DFT results

Formula  Space group  System  Method  Result  observed
ordered In0.6Ga0.4P0.4Sb0.6  #5  -1.6% biaxial strain in the (010) plane  HISS  theoretical band gap 1.36 eV  -
HfPtPdCu  I-4m2  -  PET-OMAD-S (machine-learned potential)  atomic volume 15.1 Å³ per atom  -
Fe3CoNi2Zn2N2  #69  -  r²SCAN+rVV10  electronic DOS in a window of about ±0.4 eV centered on the Fermi energy 0.445 states/eV per atom; spin polarization near EF -51.38 %; largest single-site spin moment (m_max) 2.423 Bohr magnetons  -
HfTiZn  #129  -  optB88-vdW  theoretical band gap 0.00 eV  -
TaW5  #65  at 3 GPa  CHGNet 0.3.0 (machine-learned potential)  atomic volume 16.3 Å³ per atom  -
FeCoSn4  I422  -  HSE06 hybrid DFT  theoretical band gap 0.00 eV  -
Zr2NbCN  C2  -  HSE06 hybrid DFT  theoretical band gap 0.00 eV  -
glaserite-type K3LuV2O8  -  -  r²SCAN+D3(BJ)-ATM  atomic volume 15.7 Å³ per atom  volume 16.07 Å³/atom (293 K, diffraction)